Within r2SCAN+rVV10, monoclinic ThZrCl8 in #5 is found to have a crystal density of 3.75 g/cm^3 and a cohesive energy of the solid of 4.59 eV atom⁻¹. tetragonal Na2Pd(CN)4 in #88 was studied in HSE06, of the electrons alone, at long wavelengths, where its birefringence equals 0.216 and its index of refraction equals 1.550. tetragonal Cs3Ga8Bi in #119 was studied in r2SCAN, where its atomic volume equals 29.5 Å^3/atom. Within r2SCAN+rVV10, tetragonal In4Sn in #114 is found to have an atomic volume of 26.9 Å^3/atom. Within r2SCAN, hexagonal KCuTe in #194 is found to have a crystal density of 4.45 g/cm^3, a decomposition energy ΔE_d (compound minus competing phases) of -18 meV per atom and a cohesive energy of the solid of 3.04 eV atom⁻¹. La2NI2Br in Ibam was studied in r2SCAN, where its crystal density equals 5.62 g/cm^3, its decomposition energy ΔE_d (compound minus competing phases) equals 8 meV per atom and its cohesive energy of the solid equals 4.73 eV atom⁻¹. Within r2SCAN, SrO in P63/mmc (remark: without LO-TO splitting) is found to have a highest phonon wavenumber at q = 0 (without LO–TO splitting) of 478 cm^-1. In the lab, SrO (Fm-3m) shows a highest zone-centre phonon of 227 cm⁻¹ (infrared dielectric response). Within r2SCAN with the coupling to phonons, ErNb3C4 in R-3m is found to have a Sommerfeld constant γ from r2SCAN of 11.99 mJ/(mol K²). CsCl-type LiPd in #221 was studied in r2SCAN, where its crystal density equals 7.26 g/cm^3, its cohesive energy of the solid equals 3.23 eV atom⁻¹ and its density of states at the Fermi level equals 0.28 per eV per atom. orthorhombic KBi in #74 was studied in r2SCAN, where its energy width ΔE of the transparent range above the lowest plasmon resonance equals 0.00 eV, its spectral width of the hyperbolic region equals 1.50 eV, its C* equals 2, its L* colour parameter equals 79, its a* (CIE 1976 L*a*b*) equals -1 and its colour coordinate b* equals 2. Within r2SCAN+rVV10, orthorhombic ZrTe5 (zirconium pentatelluride) in #63 is found to have an enthalpy of formation of -0.57 eV atom⁻¹. Within HSE06, RbAuF2 in R-3m is found to have a calculated minimum direct band gap of 5.39 eV.